Compound	Symmetry	Functional	Result	measured
BeTe	F-43m	HSE06+D3	ε_inf 6.91	electronic permittivity 7 (zinc blende, 298 K, infrared reflection)
C16 Al2Cu	-	SCAN	bulk modulus B_0 117 GPa	bulk modulus 117 GPa (powder, equation of state fit)